Calculations on monoclinic Ca3Cu3Ga6Sn2Si (No. 5) (under 9 GPa pressure) with r²SCAN yield an electronic density of states near the Fermi level (within about 0.4 eV) of 0.201 states/eV per atom.

With GGA-PBEsol, we obtain for ScAgSn2Se4 (P1) an average volume per atom of 23.7 Å^3/atom.

With rev-vdW-DF2, we obtain for rhombohedral Sb2Se2S (No. 160) a B0 of 38 GPa.

With WC, we obtain for rhombohedral BaZrNi2Sb2 (No. 160) an electronic density of states near the Fermi level (within about 0.2 eV) of 0.358 states/eV per atom.

Calculations on CaPtO3 (P63mc) with r2SCAN+rVV10 yield an average volume per atom of 13.8 Å^3/atom. As measured, CaPtO3 (Cmcm) has a volume of 11.40 Å³/atom (diffraction).

Calculations on rhombohedral MgLa2MnO6 (No. 148) with rVV10 yield an average volume per atom of 12.0 Å^3/atom.

Calculations on monoclinic KLiCdO2 (No. 12) with SevenNet-0 (machine-learned potential) yield an average volume per atom of 16.1 Å^3/atom.

Calculations on cubic Ir7Sb (No. 225) with GGA-PBEsol yield a calculated electronic band gap of 0.00 eV.